Computed values

PBE+D3(BJ) gives AlBP2 in P-3m1 (at 1.5 GPa) a volume of 14.1 Å³/atom. GGA-PBEsol gives trigonal SrMg2CO in No. 156 a volume of 15.5 Å³/atom. r2SCAN+D3(BJ)-ATM gives hexagonal HfSiO4 in No. 187 (+1% (10-10) biaxial strain) a volume of 23.0 Å³/atom. Measurements on unstrained HfSiO4 (I41/amd) find a volume of 10.73 Å³/atom (diffraction). LDA gives monoclinic Sn4S2TeSe in No. 6 (at p = 1.5 GPa) a volume of 24.8 Å³/atom. GGA-PBE predicts that rhombohedral Ca2F3Cl in No. 160 (at p = 2 GPa) has a volume of 16.7 Å³/atom. PET-OMAD-S (machine-learned potential) predicts that KCd4P3 in R-3m (-1.5% biaxial strain in the (0001) plane) has a volume of 23.3 Å³/atom. When unstrained KCd4P3 (R-3m) is measured, the volume is 24.20 Å³/atom (200 K, diffraction). LDA predicts that trigonal InGaSb2 (indium gallium antimonide) in No. 156 has a volume of 30.7 Å³/atom. LDA predicts that tetragonal VMn7C2 (vanadium manganese carbide) in No. 123 (remark: doubtful) has a volume of 10.1 Å³/atom. rev-vdW-DF2 gives epsilon-GaTe a volume of 30.7 Å³/atom. In experiments on GaTe (C2/m), the volume is 29.94 Å³/atom (diffraction). r²SCAN gives WV2MoO10 in P-4 (-1% uniaxial strain along [100]) a volume of 13.3 Å³/atom. rev-vdW-DF2 gives trigonal VSn2S5Se in No. 156 (uniaxial [1-100] strain of -0.8%) a volume of 21.6 Å³/atom. GGA-PBE gives tetragonal LuNbO4 (lutetium niobium oxide) in No. 115 (at p = 7.5 GPa) a volume of 11.0 Å³/atom.